ZrTi2PtSi4 (space group Pm) (+3% uniaxial strain along [010]) was studied in PET-OMat-S (machine-learned potential), where its cell volume per atom equals 16 Å^3/atom.
Within r2SCAN+rVV10, zirconium silicon telluride (ZrSiTe) (space group P4/nmm) (remark: doubtful: it relaxed to a cell whose proportions differ from the given one's by over 8%) is found to have a cell volume per atom of 22 Å^3/atom. As measured, it has a volume of 21.66 Å³/atom (295 K, diffraction).
Ni3Zn3In2 intermetallic (space group Pmm2) was studied in MACE-MPA-0 (machine-learned potential), where its cell volume per atom equals 15 Å^3/atom.
Ir2PtNiSi4 (space group Pm) (-1.2% biaxial strain in the (100) plane) was studied in SevenNet-0 (machine-learned potential), where its cell volume per atom equals 14 Å^3/atom.
Within PET-OMAD-S (machine-learned potential), ordered Hf0.75Ti0.25O2 (space group P-4m2) is found to have a cell volume per atom of 11 Å^3/atom.
Within PBEsol, InAl2N3 (indium aluminum nitride) (space group Cmc21) (uniaxial [001] strain of -0.75%) is found to have a cell volume per atom of 12 Å^3/atom.
Within PBEsol, BiAlS3 (bismuth aluminum sulfide) (space group R3c) (at 1.5 gigapascals) is found to have a cell volume per atom of 20 Å^3/atom.
Cd4Zn2SSe5 (space group P3m1) (ε_biax = -1.5% in the (0001) plane) was studied in MACE-MPA-0 (machine-learned potential), where its cell volume per atom equals 27 Å^3/atom.
Within PBEsol, MgCdZnSe3 (magnesium cadmium zinc selenide) (space group P3m1) is found to have a cell volume per atom of 26 Å^3/atom.
Within PBEsol, TiVO4 (titanium vanadium oxide) (space group I-4m2) (at 16 gigapascals) is found to have a cell volume per atom of 10 Å^3/atom.
TaSiC2 (space group P3m1) was studied in MACE-MPA-0 (machine-learned potential), where its cell volume per atom equals 12 Å^3/atom.
ordered Cd0.5Hg0.5Se (space group P-4m2) was studied in PBE, where its cell volume per atom equals 30 Å^3/atom.
Within SevenNet-0 (machine-learned potential), CdZnIn4O8 (space group F-43m) is found to have a cell volume per atom of 14 Å^3/atom.
Ca6MgTl intermetallic (space group R-3m) was studied in SevenNet-l3i5 (machine-learned potential), where its cell volume per atom equals 35 Å^3/atom.
Within PET-OMat-S (machine-learned potential), zirconium nitride fluoride (ZrNF) (space group F-43m) (uniaxial [001] strain of +1%) is found to have a cell volume per atom of 12 Å^3/atom.
Within PBEsol, Li2CrF6 (space group P42/mnm) (-0.5% uniaxial strain along [001]) is found to have a cell volume per atom of 10 Å^3/atom. As measured, unstrained Li2CrF6 (P21/c) has a volume of 10.38 Å³/atom (diffraction).